Calculated properties

Experimentally, SrBiO2Cl (Cmcm) has a band gap of 3.5 eV (powder). rev-vdW-DF2 gives SrBiO2Cl (Cmcm) a theoretical minimum vertical gap between the valence and conduction bands of 3.48 eV. r²SCANh predicts that Ga2Si3O8 (P-1) (no spin) has a theoretical minimum vertical gap between the valence and conduction bands of 5.08 eV and a theoretical density of 3.16 g/cm3. HSEsol predicts that orthorhombic CsErSiS4 (P212121, orthorhombic) (remark: 4f levels left out) has a theoretical minimum vertical gap between the valence and conduction bands of 3.94 eV and a theoretical band gap including spin-orbit coupling of 3.88 eV. r²SCANh gives tetragonal In2MoO6 (P42/mnm, tetragonal) a theoretical minimum vertical gap between the valence and conduction bands of 2.18 eV, a theoretical band gap including spin-orbit coupling of 2.18 eV and a theoretical density of 6.39 g/cm3. DFT-HSE06 gives orthorhombic InSbS (Pnma, orthorhombic) a theoretical minimum vertical gap between the valence and conduction bands of 1.80 eV. DFT-HSE06 gives orthorhombic LiSnI3 (Cmc21, orthorhombic) a theoretical minimum vertical gap between the valence and conduction bands of 3.17 eV, a theoretical band gap including spin-orbit coupling of 2.72 eV, a theoretical density of 4.00 g/cm3 and an energy relative to competing phases of 14 meV per atom. DFT-HSE06 predicts that AgCdAlTe3 (I-42d) has a theoretical minimum vertical gap between the valence and conduction bands of 1.79 eV. DFT-HSE06 predicts that monoclinic BiMg2O4 (C2/m, monoclinic) has a theoretical minimum vertical gap between the valence and conduction bands of 1.44 eV. DFT-HSE06 predicts that tetragonal ordered BeSe0.5S0.5 (P-4m2, tetragonal) has a theoretical minimum vertical gap between the valence and conduction bands of 3.63 eV. DFT-HSE06 predicts that tetragonal NaZn2GaTe4 (I-42m, tetragonal) has a theoretical minimum vertical gap between the valence and conduction bands of 1.92 eV. DFT-HSE06 gives Na2Zr(OH)6 (R3) a theoretical minimum vertical gap between the valence and conduction bands of 6.87 eV and a theoretical band gap including spin-orbit coupling of 6.80 eV. DFT-HSE06 gives Ca4ZnO5 (C2/m) a theoretical minimum vertical gap between the valence and conduction bands of 5.05 eV. DFT-HSE06 gives Rb2Li2GeO4 (P-1) a theoretical minimum vertical gap between the valence and conduction bands of 5.37 eV. HSE06+D3 predicts that α-TiNBr (Pmmn) has a theoretical minimum vertical gap between the valence and conduction bands of 1.60 eV, a theoretical density of 4.50 g/cm3 and an energy relative to competing phases of 8 meV per atom. DFT-HSE06 predicts that Ca3WO6 (R-3) has a theoretical minimum vertical gap between the valence and conduction bands of 4.96 eV, a theoretical density of 4.78 g/cm3 and an energy relative to competing phases of -69 meV per atom. DFT-HSE06 gives rhombohedral Sc6WO12 (R-3, rhombohedral) a theoretical minimum vertical gap between the valence and conduction bands of 4.83 eV. r²SCANh gives CdAlSbTe (R3m) a theoretical minimum vertical gap between the valence and conduction bands of 1.93 eV, a theoretical band gap including spin-orbit coupling of 1.69 eV, a theoretical density of 5.08 g/cm3 and an energy relative to competing phases of 20 meV per atom. DFT-HSE06 predicts that spinel MgSc2Te4 has a theoretical minimum vertical gap between the valence and conduction bands of 1.13 eV. DFT-HSE06 predicts that rhombohedral GaC3NH12 (R3m, rhombohedral) has a theoretical minimum vertical gap between the valence and conduction bands of 6.97 eV. As measured, CaAl2O4 (orthorhombic) has a density of 2.98 g/cm³ (single crystal). HSEsol predicts that monoclinic CaAl2O4 (P21, monoclinic) has a theoretical minimum vertical gap between the valence and conduction bands of 6.09 eV, a theoretical density of 2.99 g/cm3 and an energy relative to competing phases of 45 meV per atom. DFT-HSE06 gives orthorhombic KLi2P (Pmmn, orthorhombic) a theoretical minimum vertical gap between the valence and conduction bands of 1.69 eV, a theoretical density of 1.61 g/cm3 and an energy relative to competing phases of -14 meV per atom. DFT-HSE06 gives SnSi3O8 (Immm) a theoretical minimum vertical gap between the valence and conduction bands of 5.70 eV. In the lab, Ca3Al2O6 (cubic, Pa-3) shows a density of 3.04 g/cm³ (298 K). r²SCANh gives tetragonal Ca3Al2O6 (I4/mmm, tetragonal) a theoretical minimum vertical gap between the valence and conduction bands of 4.16 eV, a theoretical density of 3.58 g/cm3 and an energy relative to competing phases of 42 meV per atom. DFT-HSE06 gives monoclinic TlSb3S5 (P21/c, monoclinic) a theoretical minimum vertical gap between the valence and conduction bands of 2.14 eV.